{"compound": "ZnHf2O5", "space_group": "P21/c", "method": "r²SCAN", "ρ [g/cm3]": 9.04, "energy above the lowest-energy combination of other phases [meV/atom]": 77, "cohesive energy of the solid [eV atom⁻¹]": 6.73}
{"compound": "AuTaSbS5", "space_group": "P4/nmm", "method": "r2SCAN+rVV10", "E_form [eV atom⁻¹]": -0.3}
{"compound": "Cu3Ni2Al3S8", "space_group": "P1", "method": "r²SCAN", "ρ [g/cm3]": 3.70, "energy above the lowest-energy combination of other phases [meV/atom]": 28, "cohesive energy of the solid [eV atom⁻¹]": 4.28}
{"compound": "Ga2O", "space_group": "P-3m1", "experimental value": "Ga2O (phase not stated): formation enthalpy -85 kcal/mol (298 K)", "method": "r²SCAN", "E_form [eV atom⁻¹]": -1.0}
{"compound": "LiCuBe4", "space_group": "F-43m", "method": "HSE", "calculated band gap [eV]": 0.0}
{"compound": "Co4Pd6Pt4Zn", "space_group": "I4/mmm", "method": "GGA-PBEsol", "rigidity modulus [GPa]": 88, "E-modulus [GPa]": 235}
{"compound": "Au5BO4", "space_group": "P1", "method": "r²SCAN", "remark": "the magnetic order is undecided", "maximum local magnetic moment [Bohr magnetons]": 0.11, "magnetization [T]": 0.01, "absolute spin polarisation at the Fermi level [%]": 9, "lowest energy among non-FM spin configurations, referenced to FM [meV per magnetic atom]": 3}
{"compound": "CdZnGe2P4", "space_group": "I-4", "method": "HSE", "calculated band gap [eV]": 1.9}
{"compound": "V3W2C3 (110)", "space_group": "I4/mmm", "method": "GGA-PBEsol", "electron work function [eV]": 4.4}
{"compound": "Ac4AgGeP3", "space_group": "R3m", "method": "r2SCAN+rVV10", "E_form [eV atom⁻¹]": -1.2}
{"compound": "Fe7Co8Sn", "space_group": "R-3m", "method": "r²SCAN", "atomic volume [A^3/atom]": 12}
{"compound": "PdGaF7", "space_group": "Immm", "method": "r2SCAN+rVV10", "atomic volume [A^3/atom]": 12}
{"compound": "VSb2O4", "space_group": "P4_2/mbc", "method": "r²SCAN", "magnetic moment per atom [μB per atom]": 0.0}
{"compound": "MnInAs (001)", "space_group": "P4/nmm", "method": "r²SCAN", "E_surf [J m-2]": 0.1}
{"compound": "Li6O2(O2)", "space_group": "P2_1/c", "method": "r²SCAN", "ρ [g/cm3]": 2.12, "energy above the lowest-energy combination of other phases [meV/atom]": 33, "cohesive energy of the solid [eV atom⁻¹]": 3.85}
{"compound": "Sc10ZrO2N10", "space_group": "C2/m", "method": "HSE", "calculated direct band gap [eV]": 1.41}
{"compound": "Mg2Al4ZrSiN8", "space_group": "Pm", "method": "HSE", "calculated SOC-corrected band gap [eV]": 2.85}
{"compound": "Cu5InTe4", "space_group": "P3m1", "method": "r2SCAN+rVV10", "atomic volume [A^3/atom]": 23}
{"compound": "Cu2Co3O4", "space_group": "Pc", "method": "r2SCAN+U", "maximum local magnetic moment [Bohr magnetons]": 2.45, "magnetization [T]": 0.00, "lowest energy among non-FM spin configurations, referenced to FM [meV per magnetic atom]": -80}
{"compound": "MgGeO3", "space_group": "P-1", "system": "no spin", "experimental value": "MgGeO3 (C2/c): volume 10.88 Å³/atom (293 K, diffraction)", "method": "r²SCAN", "atomic volume [A^3/atom]": 13}
{"compound": "Nb3Ni (110)", "space_group": "Pm-3n", "system": "non-spin-polarized", "method": "r²SCAN", "E_surf [J m-2]": 2.6}
{"compound": "MoCoPd3P5", "space_group": "P2_1", "method": "r2SCAN+rVV10", "atomic volume [A^3/atom]": 15}
{"compound": "NiPd6TlH2", "space_group": "P4/mmm", "method": "GGA-PBEsol", "rigidity modulus [GPa]": 52, "E-modulus [GPa]": 142}
{"compound": "Cu2NiWS5", "space_group": "Cmcm", "method": "r2SCAN+rVV10", "ρ [g/cm3]": 5.80, "energy above the lowest-energy combination of other phases [meV/atom]": 262, "cohesive energy of the solid [eV atom⁻¹]": 4.40, "Fermi-level density of states [per eV per atom]": 0.48}
{"compound": "Ru4Nb13O44", "space_group": "I-4", "method": "r²SCAN", "ρ [g/cm3]": 4.68, "energy above the lowest-energy combination of other phases [meV/atom]": 56, "cohesive energy of the solid [eV atom⁻¹]": 6.17, "Fermi-level density of states [per eV per atom]": 0.20}
{"compound": "ScAuSi", "space_group": "P6_3/mmc", "method": "r²SCAN", "calculated band gap [eV]": 0.0}
{"compound": "ZrFeSi", "space_group": "P4/nmm", "method": "r²SCAN", "ρ [g/cm3]": 6.20, "energy above the lowest-energy combination of other phases [meV/atom]": 5, "cohesive energy of the solid [eV atom⁻¹]": 5.71, "Fermi-level density of states [per eV per atom]": 0.47}
{"compound": "LiCu3Ti2O6", "space_group": "C2/m", "method": "an optimally tuned hybrid (PBE-based, with a spin-orbit correction)", "calculated optimally tuned hybrid-functional separation between the lowest direct gap and the fundamental gap [eV]": 0.05}
{"compound": "BiGa2O5", "space_group": "P2_1/c", "method": "r2SCAN+rVV10", "ρ [g/cm3]": 7.93, "energy above the lowest-energy combination of other phases [meV/atom]": 46, "cohesive energy of the solid [eV atom⁻¹]": 4.59}
{"compound": "FeBSe3", "space_group": "P-1", "method": "r2SCAN+rVV10", "calculated band gap [eV]": 0.8}
{"compound": "As9F", "space_group": "R3", "method": "r2SCAN+rVV10", "rigidity modulus [GPa]": 11, "E-modulus [GPa]": 25}
{"compound": "Ru2SiO6", "space_group": "P21", "method": "r²SCAN", "maximum local magnetic moment [Bohr magnetons]": 0.82, "magnetization [T]": 0.00, "absolute spin polarisation at the Fermi level [%]": 0.00}